BaCu2O2 [I41/amd]
functional: Boltzmann equation in r²SCAN
proportion of κ<sub>L</sub> due to wave-like phonon tunnelling at 300 K (Boltzmann equation, r2SCAN): 11 %
r2SCAN BTE lattice thermal conductivity at 300 K, averaged over x, y and z: 2.89 W m⁻¹ K⁻¹

BaNd2S4 [I-42d]
functional: Boltzmann equation in r²SCAN
proportion of κ<sub>L</sub> due to wave-like phonon tunnelling at 300 K (Boltzmann equation, r2SCAN): 16 %
r2SCAN BTE lattice thermal conductivity at 300 K, averaged over x, y and z: 1.29 W m⁻¹ K⁻¹
ratio of the largest to the smallest principal lattice thermal conductivity at 300 K calculated with r2SCAN: 1.0
r2SCAN phonon thermal conductivity κ<sub>ph</sub> in the direction of poorest heat conduction at 300 K: 1.27 W m⁻¹ K⁻¹
mean relative phonon linewidth at 300 K (r2SCAN): 3.0 %

AcPrO<sub>2</sub>Te [#63]
functional: Boltzmann equation in r²SCAN
proportion of κ<sub>L</sub> due to wave-like phonon tunnelling at 300 K (Boltzmann equation, r2SCAN): 3 %
r2SCAN BTE lattice thermal conductivity at 300 K, averaged over x, y and z: 5.95 W m⁻¹ K⁻¹
ratio of the largest to the smallest principal lattice thermal conductivity at 300 K calculated with r2SCAN: 2.6
r2SCAN phonon thermal conductivity κ<sub>ph</sub> in the direction of poorest heat conduction at 300 K: 2.97 W m⁻¹ K⁻¹
mean relative phonon linewidth at 300 K (r2SCAN): 1.2 %

8H-ZnS [#186]
functional: Boltzmann equation in r²SCAN
proportion of κ<sub>L</sub> due to wave-like phonon tunnelling at 300 K (Boltzmann equation, r2SCAN): 1 %
directionally averaged lattice contribution to the thermal conductivity at 300 K (DFT, r2SCAN): 27.1 W m⁻¹ K⁻¹
κ<sub>L</sub> anisotropy (max/min) at 300 K from the r²SCAN phonon BTE: 1.25
lowest directional κ<sub>L</sub> at 300 K (r2SCAN, phonon BTE): 23.25 W m⁻¹ K⁻¹
r2SCAN Boltzmann-equation mean phonon linewidth relative to frequency at 300 K: 1.8 %
experiment: ZnS (F-43m): thermal conductivity = 27 W/(m K) (300 K)